When Cd6SeSTe4 (space group C2) is calculated with LDA (remark: doubtful: this method may have relaxed the cell to another structure than the given one), the cell volume per atom is 26 Å^3/atom.

When Y2Ni2Ga (space group Immm) (+1.5% biaxial strain parallel to (001), zero out-of-plane strain) is calculated with LDA, the density of states N(E) averaged over approximately EF ± 0.2 eV is 0.688 states/eV per atom, the energy difference ΔE with respect to the unstrained lattice is 6.238 meV atom⁻¹ and the average in-plane stress (tensile positive) is 3.731 GPa.

We ran HSE06 on Be3N2 (space group P63/mmc) (+2.4% biaxial strain in the (0001) plane) and found that its calculated minimum direct energy gap is 5.969 eV, its energy difference ΔE with respect to the unstrained lattice is 13.90 meV atom⁻¹ and its average in-plane stress (tensile positive) is 13.14 GPa. Experiment gives Be3N2 (Ia-3) a band gap of 3.8 eV (film, ellipsometry).

We ran r²SCAN+rVV10 on NbWSe2Te2 (space group P-6m2) and found that its ΔHf is -0.5 eV per atom.

We ran HSE06 on Nb2PtPd (space group P4/mmm) and found that its bulk modulus B0 is 233 GPa.

We ran PBEsol on Ba2CaMgZn2Se6 (space group C2/m) and found that its static relative permittivity is 14.

When LaBiO2Se (space group I4mm) is calculated with WC, the calculated band gap is 1.3 eV.

We ran LDA on Sn7C (space group Pmm2) and found that its cell volume per atom is 28 Å^3/atom.

We ran PET-MAD-S 1.6+D3(BJ) (machine-learned potential) on 3R-MoSe2 (space group R3m) (+1.5% uniaxial strain along [1-100]) and found that its lowest q = 0 optical phonon frequency ν_opt (minus sign if imaginary) is 157.2 1/cm.

When Pb3SnS3Se (space group R3m) is calculated with r2SCAN, the cell volume per atom is 27 Å^3/atom.

When Mn8SeTe7 (space group P3m1) is calculated with r2SCAN (remark: not the ground state), the highest spin moment of any atom is 4.635 Bohr magnetons.

We ran PBEsol+DMFT on Zn5NiO6 (space group C2/m) and found that its max. long-lived d moment (PM state) is 1.887 Bohr magnetons and its largest unscreened (instantaneous) d-shell local moment is 1.915 Bohr magnetons.

When Cu4AlGaS6 (space group Cm) (ε_biax = +2.4% in the (001) plane) is calculated with r²SCAN+D4, the calculated band gap is 0.0 eV.

We ran vdW-DF3-opt1 on ScPdIn2 (space group P4/mmm) (remark: doubtful) and found that its density of states N(E) averaged over approximately EF ± 0.2 eV is 0.703 states/eV per atom.

When RbYLuF7 (space group Amm2) (lattice parameters set to CsYLuF7 values) is calculated with HSE12, the calculated band gap is 9.3 eV.

We ran WC on Zr5Mo (space group C2/m) (+1.2% biaxial strain in the (001) plane) and found that its calculated band gap is 0.0 eV.

We ran PBEsol on Ga6AlP3Bi4 (space group R3m) and found that its density of states N(E) averaged over approximately EF ± 0.4 eV is 0.130 states/eV per atom, its G_Hill is 25.30 GPa, its Hill-averaged Young's modulus is 65.46 GPa, its single-crystal elastic constant C11 is 88.33 GPa, its single-crystal elastic constant C12 is 36.50 GPa and its single-crystal elastic constant C13 is 30.84 GPa.

When ditantalum pentoxide (space group Pmmn) (ε_biax = -3% in the (001) plane) is calculated with PBEsol (remark: doubtful), the lattice thermal conductivity (κxx + κyy + κzz)/3 at 300 K is 4.686 W/(m K) and the lattice thermal conductivity (κxx + κyy + κzz)/3 at 300 K with one isotope per element is 4.690 W/(m K). In experiments on Ta2O5 (phase not stated), the thermal conductivity is 0.12 W/(m K) (cross-plane, 0.5-2.0 um sputtered film on silicon).

When Sc2Se3 (space group C2/c) is calculated with PET-MAD-S 1.6 (machine-learned potential), the ΔHf is -1.9 eV per atom.

When Al2Si2S5O (space group Cm) is calculated with vdW-DF3-opt1, the cell volume per atom is 18 Å^3/atom.

When Rh4CuAl5 (space group P-6m2) is calculated with PBEsol, the bulk resistivity at room temperature is 13 μΩ-cm.

When Mg2CdZnSe4 (space group P-4m2) is calculated with PBEsol+U, the reciprocal of the direction-averaged inverse hole effective mass is 0.364 mₑ.

When AgHg2GaSe2S2 (space group Cm) (on the lattice of AgHg2InSe2S2) is calculated with PBEsol, the calculated band gap is 0.0 eV.

When Ti4ZnInN2 (space group P-6m2) (uniaxially strained by -2% along [1-100]) is calculated with LAK, the density of states N(E) averaged over approximately EF ± 0.2 eV is 0.449 states/eV per atom.

We ran vdW-DF3-opt1 on BSi2P (space group I-42d) (at 8 gigapascals) and found that its calculated band gap is 0.2 eV.

We ran PBEsol on NaSr2O6I (space group R-3) and found that its calculated minimum direct energy gap is 2.951 eV.

We ran PBEsol on RbKNaAs (space group F-43m) (lattice parameters set to RbKNaSb values) (remark: doubtful: the gap is so narrow that the bands may be crossed or inverted) and found that its calculated band gap is 0.1 eV.

When Y2ZnIn (space group P4/mmm) is calculated with HSE06, the single-crystal elastic constant C13 is 48.41 GPa, the single-crystal elastic constant C33 is 93.01 GPa, the single-crystal elastic constant C44 is 58.90 GPa, the ν (Hill average) is 0.239, the longitudinal sound velocity vl (polycrystalline) is 4.370 km s⁻¹ and the aggregate shear-wave velocity VS is 2.561 km s⁻¹.

We ran HSE06 on ordered Cs0.5Rb0.5F (space group P4/mmm) and found that its calculated band gap is 8.2 eV.

When AgGaSnSe4 (space group I-4) is calculated with PBEsol (remark: doubtful), the static relative permittivity is 13.

When Zr2Mg (space group I4/mmm) is calculated with PET-OMAD-S (machine-learned potential), the lowest q = 0 optical phonon frequency ν_opt (minus sign if imaginary) is 121.2 1/cm.

We ran LDA on YIrP2 (space group I-4m2) and found that its ΔHf is -1.1 eV per atom.